Calculated properties

BaSrMgS2I2 (Cmmm) | PET-OMat-S (machine-learned potential) | shear modulus (Hill average) 14.82 GPa | Young's modulus (Hill average) 38.38 GPa | highest zone-centre vibration of the computed cell 351.6 cm⁻¹ | energy relative to the I4mm order 0.196 meV/atom | Poisson's ratio (Hill average) 0.295 | longitudinal speed of sound in a polycrystal 3.448 km/s
PdTeSe (#31) | PET-OMat-S (machine-learned potential) | shear modulus (Hill average) 17.25 GPa | Young's modulus (Hill average) 48.11 GPa | Poisson's ratio (Hill average) 0.394 | longitudinal speed of sound in a polycrystal 3.671 km/s | transverse speed of sound in a polycrystal 1.534 km/s | elastic Debye temperature 180.0 K; vs measured: PdTeSe (alloy, CdI2-type 1T, Se/Te disordered, P-3m1): Debye temperature 213 K (calorimetric, specific heat)
SrZnSn (#187) | MACE-MPA-0 (machine-learned potential) | shear modulus (Hill average) 24.58 GPa | Young's modulus (Hill average) 60.31 GPa | elastic constant C11 91.32 GPa | elastic constant C12 36.06 GPa | elastic constant C13 15.84 GPa | elastic constant C33 43.68 GPa
Ir4HgTl3 (P4/mmm) | MACE-MPA-0 (machine-learned potential) | shear modulus (Hill average) 36.44 GPa | Young's modulus (Hill average) 101.7 GPa | elastic constant C11 221.6 GPa | elastic constant C12 131.8 GPa | elastic constant C13 153.4 GPa | elastic constant C33 164.1 GPa